With SevenNet-l3i5 (machine-learned potential), we obtain for GaAuPdSn [P3m1, No. 156] a bulk modulus of 84 GPa.
With PBEsol, we obtain for NiCu3 [Pm-3m, No. 221] a bulk modulus of 188 GPa.
Calculations on germanium (at 1.5 GPa) with PBEsol yield a bulk modulus of 75 GPa. In experiments on Ge (diamond, Fd-3m) at ambient pressure, the bulk modulus is 75.2 GPa (300 K).
Calculations on fluorite-type SrCl2 [Fm-3m] with PBEsol yield a bulk modulus of 38 GPa. As measured, it has a bulk modulus of 37.04 GPa (fluorite, single crystal, 300 K, isothermal, resonance).
With PBEsol, we obtain for A15 W3Si a bulk modulus of 299 GPa.
Calculations on GaAlN2 [P3m1, No. 156] ((0001) in-plane biaxial strain of +2.4%) with PBEsol yield a bulk modulus of 168 GPa.
Calculations on Li3Cu [Pm-3m, No. 221] with r2SCAN yield a bulk modulus of 27 GPa.
With MACE-MPA-0 (machine-learned potential), we obtain for WGeSi [I4mm] a bulk modulus of 214 GPa.
With PBEsol, we obtain for CsCl-type RhIn a bulk modulus of 176 GPa.
With PBEsol, we obtain for Nb2TiC3 [Immm] a bulk modulus of 304 GPa.
Calculations on fluorite-type lutetium dihydride [Fm-3m, No. 225] with PET-OMat-S (machine-learned potential) yield a bulk modulus of 88 GPa.
With PET-MAD-S 1.6 (machine-learned potential), we obtain for B2 ScCd [Pm-3m] a bulk modulus of 65 GPa.
With PBEsol, we obtain for LiIrAl2 [Fm-3m] a bulk modulus of 146 GPa.
With PBEsol, we obtain for Mo2RuCu [P4mm, No. 99] a bulk modulus of 264 GPa.
With PBEsol, we obtain for HfPdSi [F-43m, No. 216] a bulk modulus of 160 GPa.
Calculations on Be4Te3S [P-43m] with PBEsol yield a bulk modulus of 67 GPa.
With PBEsol, we obtain for B1 strontium telluride (at 2 GPa) a bulk modulus of 44 GPa. Experiment gives SrTe (Fm-3m) a bulk modulus of 40 GPa (powder, high-pressure X-ray diffraction).
With PBEsol, we obtain for InGaN2 [I-42d] a bulk modulus of 159 GPa.
Calculations on beta-Li3N [P63/mmc] with PBEsol yield a bulk modulus of 70 GPa.
Calculations on half-Heusler lithium zinc arsenide with PBEsol yield a bulk modulus of 60 GPa.
Calculations on HfSnTe4 [I-4, No. 82] with PET-OMAD-S (machine-learned potential) yield a bulk modulus of 14 GPa.
Calculations on Ti2NbRu3 [P4/mmm, No. 123] with PET-OMat-S (machine-learned potential) yield a bulk modulus of 214 GPa.
With PBEsol, we obtain for K2Te [Fm-3m] (at 1.5 GPa) a bulk modulus of 21 GPa.
Calculations on zinc blende beryllium sulfide with PBEsol yield a bulk modulus of 97 GPa. Experiment gives it a bulk modulus of 105 GPa.
Calculations on ZrPtGe [F-43m] with SevenNet-l3i5 (machine-learned potential) yield a bulk modulus of 147 GPa.
With MACE-MPA-0 (machine-learned potential), we obtain for ScYAlN3 [P3m1, No. 156] a bulk modulus of 181 GPa.
With PBEsol, we obtain for Mg3ZnO4 [I4/mmm, No. 139] a bulk modulus of 166 GPa.
With PET-OMAD-S (machine-learned potential), we obtain for NiCu2 [Immm] a bulk modulus of 172 GPa.
Calculations on ZrRu3 [Pm-3m] with PET-OMat-S (machine-learned potential) yield a bulk modulus of 211 GPa.
Calculations on LuPd2Si2 [I4/mmm, No. 139] with PBEsol yield a bulk modulus of 148 GPa.
With r2SCAN, we obtain for chalcopyrite GaAlAs2 a bulk modulus of 75 GPa.
Calculations on BAs [P-6m2] with rev-vdW-DF2 yield a bulk modulus of 59 GPa. Experiment gives BAs (zinc blende, F-43m) a bulk modulus of 148 GPa.